Calculated properties

According to DFT-PBEsol, phosphorus substituting for silicon (site 5 of 6) in Si3C (P-1) (1 out of 24) has a unit-cell parameter a of 3.420 Å, a lattice parameter b of 6.049 Å, a length of lattice vector c of 11.47 Å, a doped-site bond distance d_avg, averaged over the 4 nearest neighbours of 2.294 Å and a relative variation of the volume per atom of -0.160 %.
Experimentally, ScPd2Sn (Fm-3m) has a = 6.503 Å (diffraction). At the DFT-r2SCAN level, Heusler ScPd2Sn (Fm-3m) shows a unit-cell parameter a of 6.539 Å, a crystal density of 8.943 g/cm3, an average nearest-neighbor distance of 2.832 Å and a shortest interatomic distance of 2.832 Å.
According to DFT-r2SCAN, Ag5Al (Pmmn) (remark: doubtful: the k-mesh, or the interpolation on it, may be too coarse) has a unit-cell parameter a of 3.915 Å, a lattice parameter b of 8.904 Å and a length of lattice vector c of 5.812 Å.
At the DFT-r2SCAN level, silicon substituting for tin in Co4Ga3Sn (R-3m) (1 out of 4) (remark: doubtful) shows a unit-cell parameter a of 4.101 Å, a length of lattice vector c of 20.18 Å, a doped-site bond distance d_avg, averaged over the 8 nearest neighbours of 2.404 Å and a relative variation of the volume per atom of -2.348 %.